Computed values

Within vdW-DF2, Gd2CN2O2 in P-3m1 (-1.6% biaxial strain in the (0001) plane) is found to have a total magnetic moment per atom of 2.00 μB per atom. ZnPd3Sc4 in P4/mmm was studied in LDA (remark: doubtful), where its DOS within ~0.2 eV of E_F equals 0.703 states/eV per atom. 8H-ZnS in P6_3mc was studied in PBEsol, where its mean atomic volume equals 19.2 A^3/atom. As measured, ZnS (P63mc) has a volume of 19.71 Å³/atom (8-layer polytype, diffraction). Within rVV10, SiS in Cmc2_1 (+2.25% uniaxial strain along [100]) is found to have a distance from S to its farthest first-shell neighbor of 2.195 Å and a mean ε_trans of -0.689 %. MoMg3N4 in Pmn2_1 (+0.75% biaxial strain in the (010) plane) was studied in HSE06, where its length of lattice vector a equals 6.761 Å, its lattice parameter b equals 5.766 Å, its cell length c equals 5.264 Å, its mass per unit volume equals 3.640 g/cm^3, its average nearest-neighbor distance ⟨d_NN⟩ equals 1.932 Å and its shortest center-to-vertex distance in the Mo coordination polyhedron equals 1.835 Å. C5H5BrClN in Pca2_1 was studied in HSE06+D3(BJ) (remark: doubtful), where its hole effective mass (harmonic mean over directions) equals 4.645 m_0. TiZnF6 in Fm-3m was studied in WC (remark: doubtful: it includes the strain energy of another functional's geometry), where its E_f equals -2.99 eV/atom. C12H24N2S2 in P-1 (at 3 GPa) was studied in GW (G0W0@r²SCAN), where its theoretical lowest direct bandgap equals 4.198 eV. RhLaCd2 in Cmcm was studied in OFR2, where its DOS within ~0.2 eV of E_F equals 0.541 states/eV per atom. Al3CoW2 in R-3m (+1.5% biaxial strain in the (0001) plane) was studied in r²SCAN, where its length of lattice vector a equals 5.056 Å, its cell length c equals 11.26 Å, its mass per unit volume equals 10.15 g/cm^3, its average nearest-neighbor distance ⟨d_NN⟩ equals 2.475 Å, its shortest center-to-vertex distance in the W coordination polyhedron equals 2.672 Å and its distance from W to its farthest first-shell neighbor equals 3.112 Å. SnRuLa3 in Pm-3m (at 1 GPa) was studied in LDA+SOC, where its DOS within ~0.2 eV of E_F equals 0.605 states/eV per atom. Within r²SCAN, PbCaP2O8 in C2/c is found to have a median optical excitation energy of 9.899 eV.